DFT results

* NaN$_{3}$ in Pmmn: HSE V/N 14 Å^3/atom
* KIO3 in R3c: r²SCAN V/N 18 Å^3/atom; vs measured: KIO3 (P1): volume = 17.76 Å³/atom (diffraction)
* In$_{10}$Pb$_{3}$Te$_{3}$ in P4/mmm: r2SCAN+rVV10 V/N 29 Å^3/atom
* BaZn$_{2}$N$_{2}$ in P-3m1: r²SCAN V/N 15 Å^3/atom
* CaSn(BO3)2 in R-3: r²SCAN V/N 11 Å^3/atom; vs measured: volume = 10.96 Å³/atom (diffraction)
* KPdPb in P2$_{1}$/m: r²SCAN V/N 31 Å^3/atom
* KGeI$_{3}$ in P2$_{1}$: r2SCAN+rVV10 V/N 37 Å^3/atom
* Li2Mg2Ge2Te5 in P-3m1: r2SCAN+rVV10 V/N 25 Å^3/atom
* RbGeBr3 in R-3c: r2SCAN+rVV10 V/N 32 Å^3/atom; vs measured: RbGeBr3 (Pna21): volume = 34.80 Å³/atom (diffraction)
* Th$_{3}$GeC in Pm-3m: r²SCAN V/N 25 Å^3/atom
* AgHgNO$_{3}$ in Imm2: HSE06+D3 V/N 18 Å^3/atom
* Sc5Zr3In4N4 in P3m1: r²SCAN V/N 17 Å^3/atom